First-principles data

We ran revTPSS on cubic As<sub>4</sub>Sn<sub>3</sub> (space group P-43m) and found that its bulk elastic modulus is 41 GPa. We ran GGA-PBEsol on TiOF2 (space group P4/mmm) (at 3 GPa) (remark: doubtful) and found that its electron effective mass is 1.24 mₑ. We ran GGA-PBE on orthorhombic MgW (space group Cmmm) ((001) in-plane biaxial strain of -0.75%) and found that its V/N is 17.0 Å^3/atom. In the lab, unstrained MgW (P2/c) shows a volume of 32.58 Å³/atom (diffraction). We ran GGA-PBE on AlB2-type ZrB2 (space group P6/mmm) and found that its V/N is 10.2 Å^3/atom. In the lab, it shows a volume of 10.18 Å³/atom (diffraction). When PbSnO3 (space group Pm-3m) (on the lattice of PbTiO3) is calculated with GGA-PBEsol, the Poisson's ratio (Hill) is 0.311, the longitudinal sound velocity v<sub>l</sub> (polycrystalline) is 6.452 km s⁻¹, the aggregate shear-wave velocity V<sub>S</sub> is 3.378 km s⁻¹ and the Debye temperature Θ<sub>D</sub> from the average sound velocity is 490.6 K. When tetragonal Ge<sub>3</sub>Ta<sub>5</sub> (space group I4/mcm) ((001) in-plane biaxial strain of +1.5%) is calculated with AM05, the computed bandgap energy is 0.00 eV. As measured, unstrained Ge3Ta5 (α, I4/mcm) has a band gap of 0 eV (metallic, no gap). We ran DFT-LDA on orthorhombic Al<sub>3</sub>Cd<sub>5</sub> (space group Amm2) ((001) in-plane biaxial strain of -1%) and found that its electronic density of states near the Fermi level (within about 0.2 eV) is 0.353 states/eV per atom. When monoclinic ordered Hf<sub>0.5</sub>Zr<sub>0.5</sub>O<sub>2</sub> (space group Pc) (biaxially strained by +1% in the (001) plane, cell otherwise fixed) is calculated with GGA-PBEsol, the computed smallest valence-to-conduction band gap at the same k-point is 4.100 eV. We ran GGA-PBE on tetragonal Br<sub>6</sub>Na<sub>2</sub>PbZn (space group P4/mmm) (at 1.5 GPa) and found that its lattice parameter a is 5.629 angstrom, its length of lattice vector c is 10.75 angstrom, its crystal density is 3.888 g/cc, its nearest-neighbor distance averaged over all atoms is 2.806 angstrom and its mean distance d<sub>avg</sub> of the 12 nearest atoms from the Na site is 3.893 angstrom. When Sb2Se2Te (space group R-3m) (+3% biaxial strain in the (0001) plane) is calculated with PET-OMat-S+D3(BJ) (machine-learned potential), the min. optical phonon freq. at Γ (imag. as negative) is 61.73 cm-1. We ran GGA-PBEsol on orthorhombic Fe<sub>2</sub>MnNi<sub>7</sub>Pt<sub>2</sub> (space group Pmm2) and found that its electronic density of states near the Fermi level (within about 0.4 eV) is 0.844 states/eV per atom, its DOS spin polarization near E<sub>F</sub> is -38.46 % and its largest atomic spin magnetic moment is 3.488 Bohr magnetons. When hexagonal lanthanum trichloride (space group P6<sub>3</sub>/m) ((0001) in-plane biaxial strain of -1.6%) is calculated with GGA-PBEsol, the min. optical phonon freq. at Γ (imag. as negative) is 83.35 cm-1, the ⟨ε<sub>∞</sub>⟩ is 3.986, the directionally averaged long-wavelength refractive index is 1.996 and the birefringence n<sub>∥</sub> − n<sub>⊥</sub> relative to the optic axis is 0.085. Experiment gives unstrained LaCl3 (P63/m) a refractive index of 1.9 (at 335 nm, at emission peak wavelength). Experiment gives unstrained LaCl3 (hexagonal, P63/m) an electronic permittivity of 3.71 (single crystal, in the basal plane, IR reststrahlen reflection fit). We ran PET-OMat-S (machine-learned potential) on tetragonal FeMnPt<sub>6</sub> (space group P4/mmm) (remark: without LO-TO splitting) and found that its highest-frequency Γ mode without LO–TO splitting is 200 cm-1. When hexagonal AlCd<sub>2</sub>InO<sub>5</sub> (space group P6<sub>3</sub>/mmc) is calculated with r²SCAN, the crystal density is 6.295 g/cc, the nearest-neighbor distance averaged over all atoms is 2.042 angstrom, the lattice parameter a is 3.368 angstrom, the length of lattice vector c is 23.98 angstrom and the mean distance d<sub>avg</sub> of the 4 nearest atoms from the Cd site is 2.155 angstrom. We ran PBE+D3(BJ) on hexagonal tungsten(IV) sulfide (space group P6<sub>3</sub>/mmc) (+1.5% strain along [1-100], no Poisson relaxation) and found that its min. optical phonon freq. at Γ (imag. as negative) is 28.81 cm-1, its ⟨ε<sub>∞</sub>⟩ is 11.64 and its directionally averaged long-wavelength refractive index is 3.412. Measurements on unstrained WS2 (3R, R3m) find an electronic permittivity of 19 (in the basal plane, 298 K, derived from reflectance at 0.83 um). Measurements on unstrained WS2 (layered, uniaxial, P63/mmc) find a refractive index of 2.44 (at 1550 nm, along c, spectroscopic ellipsometry). When CaSO4 (space group F-43m) is calculated with PBEsol+D3(BJ) (remark: doubtful), the m<sub>h</sub>* (harmonic average over directions) is 3.471 mₑ. We ran GGA-PBEsol on vacancy-ordered double perovskite Rb2SnBr6 (space group Fm-3m) and found that its formation energy per atom is -1.36 eV atom⁻¹. When HfSi2C3 (space group I-4m2) is calculated with PET-OMat-S (machine-learned potential) (remark: without LO-TO splitting), the highest-frequency Γ mode without LO–TO splitting is 787 cm-1. We ran GGA-PBE on tetragonal CaNi<sub>2</sub>P<sub>2</sub> (space group I4/mmm) (+2.4% [001] uniaxial strain) and found that its electronic density of states near the Fermi level (within about 0.2 eV) is 0.456 states/eV per atom, its strain-induced change in total energy is 4.191 meV/atom and its uniaxial stress σ (positive in tension) is 3.700 GPa. When InGaCuO4 (space group R3m) is calculated with GGA-PBE, the net magnetic moment μ is 0.15 μ_B/atom. We ran PBEsol+D3(BJ) on CsRbSnI6 (space group F-43m) (+1.5% uniaxial strain along [111]) and found that its V/N is 39.5 Å^3/atom. We ran GGA-PBEsol on tetragonal BaP<sub>2</sub>Pd<sub>2</sub> (space group I4/mmm) (initial structure: I4/mmm) and found that its computed bandgap energy is 0.00 eV. We ran GGA-PBEsol on V2AlC MAX phase (space group P63/mmc) (-2% biaxial strain in the (0001) plane) and found that its V/N is 11.4 Å^3/atom. When L11 CuNi (space group R-3m) is calculated with GGA-PBEsol, the Fermi velocity averaged over the Fermi surface is 3.515 10⁵ m/s and the largest atomic spin magnetic moment is 0.095 Bohr magnetons.